Computed values

With HSE, we obtain for Nb₂Ta in C2/m ([100] axis strained uniaxially by +0.5%) a calculated band gap Eg of 0.00 eV. Calculations on In₄AlN₅ in Imm2 ([010] axis strained uniaxially by +2.4%) with SevenNet-l3i5 (machine-learned potential) (remark: without LO-TO splitting) yield a highest optical phonon frequency at Γ of 649 cm⁻¹. With mBJ, we obtain for Sc₄GaN₅ in Immm a calculated band gap Eg of 1.43 eV. Calculations on Y4AsBiSb2 in Cmmm (-1.2% biaxial strain in the (001) plane) with r²SCAN yield a lattice parameter a of 8.605 Å, a unit-cell edge length b of 12.14 Å, a c-axis lattice parameter of 4.364 Å, a crystal density of 6.435 g cm⁻³, a mean nearest-neighbour (NN) spacing of 2.997 Å and a d_min(Bi–first shell) of 3.131 Å. Calculations on Cd₄S₃Se in P4̄m2 with GGA-PBEsol (remark: doubtful) yield an orientationally averaged electronic relative permittivity εr,∞ of 6.849 and a long-wavelength refractive index n∞ averaged over polarisation directions of 2.617. Measurements on CdSe0.25S0.75 (alloy, P63mc) find a refractive index of 2.32 (film, transmission). With PET-OMat-S (machine-learned potential), we obtain for BaCuGa₂ in R3̄m a K0 of 43 GPa. With rVV10, we obtain for SiGeS₂Se₂ in Imma an electron effective mass of 0.25 m_e. Calculations on BSe (boron monoselenide) in R3̄m with DFT-LDA (remark: doubtful: the cell may not be fully relaxed) yield a calculated band gap Eg of 1.61 eV. With HISS, we obtain for L21 TiCu₂Al ([110] axis strained uniaxially by -1.5%) (remark: without LO-TO splitting) a highest optical phonon frequency at Γ of 313 cm⁻¹. With mBEEF, we obtain for LaAu₂Ge₂ in I4/mmm a density of states within about 0.2 eV of the Fermi energy of 0.275 states/eV per atom. Calculations on MoC in Cmcm with r2SCAN-L yield a density of states within about 0.2 eV of the Fermi energy of 0.518 states/eV per atom and a Fermi velocity averaged over the Fermi surface of 5.611 10⁵ m/s. Calculations on Mo₃TaSe₆Te₂ in P2/m with r2SCAN+rVV10 yield a volume per atom of 22.4 A^3/atom. With SevenNet-l3i5 (machine-learned potential), we obtain for scheelite-type LuVO4 in I41/a a lowest q = 0 optical phonon frequency ν_opt (minus sign if imaginary) of 103.4 cm⁻¹. Calculations on B₂PAs in P4̄m2 with HSE yield a calculated direct band gap of 1.989 eV. With HSE, we obtain for CdMg4O5 in I-4m2 (remark: doubtful) a direction-averaged hole mass mh (harmonic mean) of 1.665 m_e. With GGA-PBEsol, we obtain for rock-salt CaO in Fm-3m (at 8 GPa) (remark: without LO-TO splitting) a highest optical phonon frequency at Γ of 320 cm⁻¹. In experiments on CaO (Fm-3m) at ambient pressure, the highest zone-centre phonon is 295 cm⁻¹ (infrared dielectric response). Calculations on Ca₄Sn₃As₅ in Cm with HSE yield a calculated band gap Eg of 0.00 eV. With r²SCAN, we obtain for AlB4P4Sb in Imm2 a crystal density of 3.623 g cm⁻³, a mean nearest-neighbour (NN) spacing of 2.066 Å, a lattice parameter a of 3.410 Å, a unit-cell edge length b of 3.414 Å, a c-axis lattice parameter of 24.87 Å and a mean Al-site bond distance (CN = 4) of 2.299 Å. With GGA-PBEsol, we obtain for BaCa5Sr3Mg3 in Cmm2 a polycrystalline longitudinal elastic wave velocity vl of 3.588 km s⁻¹, a polycrystalline transverse sound velocity of 2.034 km s⁻¹ and a Debye temperature derived from elastic moduli of 197.4 K. Calculations on Sc₂HfInC in P4/mmm with HSE yield an elastic stiffness constant C33 of 307.9 GPa, an elastic stiffness constant C44 of 94.38 GPa, an isotropic Poisson ratio (VRH) of 0.177, a polycrystalline longitudinal elastic wave velocity vl of 5.981 km s⁻¹, a polycrystalline transverse sound velocity of 3.747 km s⁻¹ and a Debye temperature derived from elastic moduli of 465.0 K. Calculations on CdZn₂S₃ in I4̄m2 with Stillinger-Weber (force field) yield a volume per atom of 21.3 A^3/atom. With r²SCAN, we obtain for Rb₂SeBr₄ in I4/mmm (biaxial ε∥ = +1%, (110) plane) a perpendicular strain ε⊥ along the (110) normal of -0.756 %. Calculations on MgY2O4 in Imma with HSE (remark: doubtful) yield a direction-averaged hole mass mh (harmonic mean) of 1.717 m_e. Calculations on BaSrI₂Br₂ in Pmn2₁ with r2SCAN+D3(BJ) (remark: doubtful: it includes the strain energy of another functional's geometry) yield a ΔH_mix relative to BaIBr (Pnma) and SrIBr (Pnma) of 5.893 meV atom⁻¹. Calculations on BaCa₂P₂ in P3̄m1 with HSE yield a ΔEf of -1.25 eV/atom. Calculations on SrCaYAgSe₄ in P2/m (biaxial ε∥ = -1.6%, (001) plane) with AM05 yield a calculated band gap Eg of 0.81 eV. Calculations on Al₃PSb₂ in P3m1 with vdW-DF3-opt1 yield a volume per atom of 26.1 A^3/atom. With GGA-PBEsol, we obtain for Cs₂SbOF₅ in I4mm a ΔEf of -2.46 eV/atom. With r²SCAN, we obtain for AgSr₂LaSe₄ in P2/m a volume per atom of 28.9 A^3/atom. Calculations on InBN₂ in P4̄m2 with GGA-PBEsol yield a calculated direct band gap of 0.778 eV. With PET-OMAD-S (machine-learned potential), we obtain for CaAl₂Te₄ in Cccm a K0 of 27 GPa. With GGA-PBEsol, we obtain for KNa₃N₄Cl₂ in Cm a polycrystalline longitudinal elastic wave velocity vl of 4.334 km s⁻¹, a polycrystalline transverse sound velocity of 2.392 km s⁻¹ and a Debye temperature derived from elastic moduli of 301.3 K.